At the r2SCAN level, PdHf2Si2 [P4/mbm] shows an average DOS within approximately ±0.4 eV of the Fermi level of 0.308 states/eV per atom.
At the PBEsol level, a (10-11) thin film of Sn4Cu2Ag (thickness ≈ 7 Å, indices referred to the ordered cell, Bi substituted for the outermost Sn) shows a theoretical energy band gap of 0.00 eV.
According to AM05, InCu2Pd [P4/mmm] has an average DOS within approximately ±0.4 eV of the Fermi level of 0.359 states/eV per atom.
At the r2SCAN level, the point defect Ta_W^0 (site 1 of 2) in W4TaN5 [Cm] (supercell size: 30 atoms) shows a mean outward displacement of first-shell atoms from the defect site of -0.007 Å and a displacement d_max of the most displaced host atom of 0.029 Å.
At the TASK level, CrFeYSi2 (100) [I-4m2] (7.7 Å thick film) shows a net magnetization of 1.01 μB per atom.
According to MACE-MPA-0 (machine-learned potential), K3AuBr2 [Immm] has a compression modulus of 15 GPa.
According to HSE06, the point defect K_Na (site 1 of 2) in SnSrNa2Cl6 [R3] (on 1 of 8 sublattice sites) (remark: doubtful: it includes the strain energy of another functional's geometry) has a ΔE_sub of -0.22 eV.
According to SG4, Ti6GeSi2 (10-10) [P-62m] (11.9 Å thick film) (remark: doubtful: it includes the strain energy of another functional's geometry) has a surface energy of 2.62 J m⁻².
At the HISS+SOC level, a nanosheet of WTe2 [P-6m2] (layer count 1) shows a theoretical energy band gap of 1.07 eV. When WTe2 (Pmn21) is measured, the band gap is 0.07 eV (nanostructure, 1 layer, micro-focus laser ARPES at 30-40 K).
At the PBEsol level, Sb substituting for P (4-fold site) in Sr2MnPt7P3 [F222] (1 in 6) shows an average DOS within approximately ±0.4 eV of the Fermi level of 0.418 states/eV per atom, a spin polarization P close to the Fermi level of 12.56 %, a total spin magnetic moment of the cell of 9.181 μB and a largest atomic spin magnetic moment of 4.070 μB.
According to HSE06, the point defect Ge_Pd^0 in ZnPdYGe2 [I-4m2] (supercell size: 25 atoms) has an average DOS within approximately ±0.4 eV of the Fermi level of 0.278 states/eV per atom.
At the r2SCAN level, the point defect O_N (site 2 of 4) in GaSc7N8 [C2/m] (on 1 of 24 sublattice sites) shows an a of 13.86 Å, a lattice parameter b of 3.152 Å, a unit-cell edge length c of 10.44 Å, an average bond length at the dopant site (6 nearest neighbors) of 2.289 Å and a volume change per atom of -0.148 %.
According to SevenNet-l3i5 (machine-learned potential), PtLaGe3 [I4mm] has a heat of formation of -0.77 eV atom⁻¹.
According to MS1, a (100) thin film of AuSrP (≈8-Å-thick layer, indices in the ordered crystal's lattice basis) has an average DOS within approximately ±0.2 eV of the Fermi level of 0.350 states/eV per atom.
According to WC, CuNiTa (11-20) [P-6m2] (8.3 Å thick film) (remark: doubtful: it includes the strain energy of another functional's geometry) has a surface energy of 2.91 J m⁻².
At the optB88-vdW level, Ag2SiTe3 (010) [P2_1/c] (10.9 Å thick film) (remark: doubtful: it includes the strain energy of another functional's geometry) shows a surface energy of 0.32 J m⁻².